First-principles data

AsS₂Sc₃ (C2/m, #12) by PBEsol => incompressibility 102 GPa
Hf2TiVN4 (R-3m) by PBEsol => incompressibility 285 GPa
InGaTe5 (Cmc21) by PET-OMAD-S+D3(BJ) (machine-learned potential) => incompressibility 31 GPa
CuGa₄Ir₂Sr (R-3m, #166) by PBEsol => incompressibility 90 GPa
AlGa₃Hf₈N₄ (R-3m, #166) by PET-OMat-S (machine-learned potential) => incompressibility 148 GPa
CoFeNi₃Pt₂ (P2/m, #10) by EAM (force field) => incompressibility 176 GPa
PdZrWSe6 (Cm) by rVV10 => incompressibility 42 GPa
Ba₂MnO₆Po (Fm-3m, #225) by PBEsol (remark: not the ground state) => incompressibility 151 GPa
Ca₃In₃Sn₂ (Cmcm, #63) by PET-OMat-S (machine-learned potential) => incompressibility 36 GPa
MgCd3SeTe3 (Pm) by r²SCAN => incompressibility 42 GPa
CGa₂Mo₂ (P6₃/mmc, #194) by PBEsol => incompressibility 169 GPa [experimental value: bulk modulus = 139 GPa (synchrotron X-ray diffraction in a diamond anvil cell)]
CaAlSiN3 (P21) by PET-OMAD-S (machine-learned potential) => incompressibility 171 GPa
Ge₂IrPd (Pmn2₁, #31) by PET-OMAD-S (machine-learned potential) => incompressibility 164 GPa
Al₆CuNiPt₂ (P3m1, #156) by EAM (force field) => incompressibility 87 GPa
GaGeO₃ (P-31m, #162) by PBEsol => incompressibility 126 GPa
Ni₅Pd (P-3m1, #164) by SevenNet-l3i5 (machine-learned potential) => incompressibility 219 GPa
Ta₆V₇ (R-3m, #166) by PBEsol => incompressibility 210 GPa
Pb2CdSnTe4 (R3m) by MACE-MPA-0 (machine-learned potential) => incompressibility 40 GPa
Cd4Hg2S3Te3 (Cm) by Stillinger-Weber (force field) => incompressibility 51 GPa
CrN₅Ti₄ (R-3m, #166) by PBEsol => incompressibility 296 GPa
Mg₅O₇Zn₂ (Immm, #71) by PBEsol => incompressibility 165 GPa
Ga₅NiSc₆ (Cmmm, #65) by PBEsol => incompressibility 91 GPa
Ba2VSe4 (P21/m) by PET-OMat-S (machine-learned potential) => incompressibility 24 GPa
MnCo2Ge (P4/mmm) by PET-OMat-S (machine-learned potential) => incompressibility 178 GPa